Crystal & Symmetry & System & Functional & Result & lab value \\
\hline
Ni2AlB2 & Cmmm & - & PBEsol+DMFT & maximum long-time d-shell magnetic moment in the paramagnetic phase 0.007 μB; maximum short-time (τ = 0) d-shell moment 1.016 μB; quasiparticle mass enhancement 1.115 & - \\
rock-salt zinc oxide & - & - & PET-OMat-S (machine-learned potential) & average volume per atom 10.2 Å3/atom & ZnO (P63mc): volume 11.90 Å³/atom (298 K, diffraction) \\
gamma-nickel & - & - & TM & net magnetic moment μ 0.67 μ_B/atom & saturation moment per atom 0.6 μB (fcc) \\
BiSbTe$_2$Se$_2$ & C2/m, no. 12 & 2/2 superlattice & B1WC & computed band gap 1.08 eV & - \\